SevenNet-0 (machine-learned potential) gives BaNa4Y4 (space group I4/mmm) a mean atomic volume of 35.5 Å³/atom.

Experimentally, Pb2FeTaO6 (alloy, R3m) has an ordered moment of 3.08 μB (for Fe, 10 K, neutron powder diffraction). mBEEF gives Pb2FeTaO6 (lead ferrotantalate) (space group Pmm2) (remark: not the ground state) a largest on-site spin moment of 4.139 μ_B.

DFT-r2SCAN predicts that Ti2PdNiSi4 (space group Pm) has an average distance from the Ti site to its 12 nearest neighbors of 2.792 Å.

DFT-HSE06 predicts that ZrPd6Ga (space group Amm2) (+1% biaxial strain in the (001) plane) has a calculated bandgap of 0.00 eV.

MACE-MPA-0+D3(BJ) (machine-learned potential) predicts that LiLa2AuO2Te2 (space group P-4m2) has a mean atomic volume of 20.9 Å³/atom.

DFT-r2SCAN predicts that BaSrTiRuO6 (space group F-43m) (uniaxially strained by +4.5% along [111]) has a D(E) averaged from about 0.2 eV below to about 0.2 eV above E_F of 0.223 states/eV per atom, a spin polarization around the Fermi energy of -100 %, a largest on-site spin moment of 1.256 μ_B, a total energy per atom referenced to zero strain of 19.31 meV atom⁻¹ and an axial stress under uniaxial loading (tensile positive) of 11.03 GPa.

MACE-MPA-0 (machine-learned potential) predicts that ScHfP2 (space group R-3m) has a softest optical mode frequency at q = 0 (negative if unstable) of 136.1 cm-1.

DFT-r2SCAN predicts that Zr2CoNiSb2 (space group P-4m2) (with the lattice vectors of Zr2CoNiBi2) has an incompressibility of 105 GPa.

AM05+SOC predicts that CuSiO3 (copper(II) metasilicate) (space group Pmma) (-2.4% biaxial strain parallel to (001), zero out-of-plane strain) (remark: not the ground state) has a magnetization M of 0.20 μB per atom.

DFT-r2SCAN gives YSeS (space group Cm) an average electron effective mass of 0.42 m0.

rev-vdW-DF2 gives Sn5S6Te4 (space group P3m1) (+1.6% biaxial strain parallel to (0001), zero out-of-plane strain) a D(E) averaged from about 0.4 eV below to about 0.4 eV above E_F of 0.384 states/eV per atom and an average in-plane stress (tensile positive) of 1.499 GPa.

DFT-PBEsol gives TiMnCrO6 (space group P312) (+1.2% shear, axes [0001] and [1-100]) (remark: not the ground state) a magnetization M of 0.56 μB per atom.